## NaGdTiO₄ [P4/nmm, No. 129]
r²SCAN results
net magnetic moment μ: 0.00 μ_B/atom

## Ca₄SbAsO [I4mm, No. 107]
r²SCAN results
electronic part of the relative permittivity (εel): 7.24

## Y₂MnRuO₆ [P2₁/c, No. 14]
r²SCAN results
theoretical bandgap: 0.26 eV

## Na₃Fe₄O₈ [C2, No. 5]
r²SCAN results
ΔEf: -1.66 eV per atom

## YAuSn [P6₃mc, No. 186], compare: structure
RPBE results
V_RPBE: 24.59 A^3/atom
RPBE formation energy: -0.806 eV per atom
lab value: volume = 22.87 Å³/atom (diffraction)

## CdCl₂ [P3̄m1, No. 164]
HSEsol results
net magnetic moment μ: 0.00 μ_B/atom

## BeB₇ [C2/m, No. 12]
diffusion Monte Carlo on cohesion (with LDA's fixed nodes, against r2SCAN+rVV10) results
cohesive energy correction ΔE_coh from diffusion quantum Monte Carlo: -0.35 eV per atom

## ScNi2Sb [Fm-3m]
r²SCAN results
mass density: 7.91 g cm⁻³
energy above the lowest-energy combination of other phases: 210 meV/atom
atomization energy per atom: 4.50 eV per atom
DOS at EF: 0.44 per eV per atom

## KLiZnO₂ [C2/m, No. 12]
r²SCAN results
shear modulus G: 36 GPa
elastic modulus (E): 92 GPa

## ThSn2 [Cmcm]
r²SCAN results
net magnetic moment μ: 0.00 μ_B/atom

## rocksalt KF, non-spin-polarized
r2SCAN+rVV10 results
bulk modulus K: 38 GPa
lab value: KF (NaCl structure, Fm-3m): bulk modulus = 30.2 GPa

## ScMnSb [P6̄2m, No. 189]
r²SCAN results
maximum local magnetic moment: 3.68 Bohr magnetons
μ_0M_s: 0.57 T
absolute spin polarisation at the Fermi level: 88 %
ferromagnetic stabilization energy relative to the lowest competing magnetic order: 60 meV per magnetic atom

## SrMgSbH [P3m1, No. 156]
HSE06 results
ΔEf: -0.76 eV per atom

## Zr₃Nb₂GaAl₃ [P6₃/mcm, No. 193]
r2SCAN, from the Fermi surface results
⟨ωp⟩: 2.57 eV

## Tl₂CuMnFeS₄ [P4₂22, No. 93]
r2SCAN+rVV10 results
theoretical minimum direct band gap: 0.82 eV

## LaLuF₆ [P2₁/m, No. 11]
r²SCAN results
ΔEf: -4.43 eV per atom

## RbMn₂FeS₄ [P2, No. 3]
r²SCAN results
atomic volume: 26.9 A^3/atom

## BeVSiO4 [Cmcm]
r2SCAN+U results
maximum local magnetic moment: 2.20 Bohr magnetons
μ_0M_s: 0.00 T
ferromagnetic stabilization energy relative to the lowest competing magnetic order: -255 meV per magnetic atom

## Rb₂Pt₃Nb₂O₁₂ [C2/m, No. 12]
HSE06 results
theoretical bandgap: 3.45 eV

## K₂TlLu₃O₆ [C2/m, No. 12]
HSE06 results
atomic volume: 15.7 A^3/atom

## Li6TeO6 [R-3]
PBE results
atomic volume: 10.6 A^3/atom
lab value: volume = 9.70 Å³/atom (diffraction)

## Sr₂InTaO₆ [P2₁/c, No. 14]
HSE06 results
theoretical minimum direct band gap: 6.03 eV
mass density: 7.04 g cm⁻³
energy above the lowest-energy combination of other phases: -40 meV/atom
lab value: band gap = 3.84 eV (powder, diffuse reflectance)

## Rh₂GeTe₂ [P6₃/mmc, No. 194]
r2SCAN+rVV10 results
mass density: 8.59 g cm⁻³
atomization energy per atom: 4.55 eV per atom
DOS at EF: 0.40 per eV per atom

## 2H-BaMnO₃ [P6₃/mmc, No. 194]
HSE06 results
theoretical minimum direct band gap: 3.92 eV